With the RPA on the volume (on r2SCAN's orbitals), we obtain for In2GeTe (space group I-42d) a RPA equilibrium volume of 32.01 Å3/atom.
With the RPA on the volume (on r2SCAN's orbitals), we obtain for alpha-Ga4GeO8 a RPA equilibrium volume of 10.82 Å3/atom. When it is measured, the volume is 10.84 Å³/atom (diffraction).
Calculations on LiSn(PO4)(OH) (space group P-1) with the RPA on the volume (on r2SCAN's orbitals) yield a RPA equilibrium volume of 11.87 Å3/atom.
With the RPA on the volume (on r2SCAN's orbitals), we obtain for stannite Cu2CdSiTe4 (space group I-42m) a RPA equilibrium volume of 27.85 Å3/atom.
Calculations on Th3Al2C2 (space group I4/mmm) with the RPA on the volume (on r2SCAN's orbitals) yield a RPA equilibrium volume of 21.06 Å3/atom.
With the RPA on the volume (on PBEsol's orbitals), we obtain for Na3PdIn3O8 (space group C2/m) a RPA equilibrium volume of 12.86 Å3/atom.
Calculations on LiBaBO3 (space group P2_1/c) with the RPA on the volume (on r2SCAN's orbitals) yield a RPA equilibrium volume of 12.52 Å3/atom. Measurements on LiBaBO3 (P21/c) find a volume of 12.51 Å³/atom (diffraction).
With the RPA on the volume (on r2SCAN's orbitals), we obtain for Mg5O4(OH)2 (space group P-3m1) a RPA equilibrium volume of 8.84 Å3/atom.
Calculations on CaCu5-type YCu5 (space group P6/mmm) with the RPA on the volume (on r2SCAN's orbitals) yield a RPA equilibrium volume of 14.72 Å3/atom. When it is measured, the volume is 14.76 Å³/atom (diffraction).
With the RPA on the volume (on r2SCAN's orbitals), we obtain for LiPdH3 (space group Pm-3m) a RPA equilibrium volume of 8.39 Å3/atom.
Calculations on Ta3Nb2B6 (space group Cmmm) with the RPA on the volume (on r2SCAN's orbitals) yield a RPA equilibrium volume of 10.65 Å3/atom.
Calculations on Mg2O(OH)2 (space group P-3m1) with the RPA on the volume (on r2SCAN's orbitals) yield a RPA equilibrium volume of 8.53 Å3/atom.
Calculations on FeB-type hafnium monosilicide (space group Pnma) with the RPA on the volume (on r2SCAN's orbitals) yield a RPA equilibrium volume of 16.86 Å3/atom. Experiment gives it a volume of 16.97 Å³/atom (diffraction).
With the RPA on the volume (on PBEsol's orbitals), we obtain for KNa(OH)2 (space group P21/m) a RPA equilibrium volume of 12.55 Å3/atom.
With the RPA on the volume (on r2SCAN's orbitals), we obtain for LiCaAsO4 (space group Cmcm) a RPA equilibrium volume of 12.57 Å3/atom.
With the RPA on the volume (on r2SCAN's orbitals), we obtain for Na3Zn2O4 (space group Pnnm) a RPA equilibrium volume of 12.64 Å3/atom.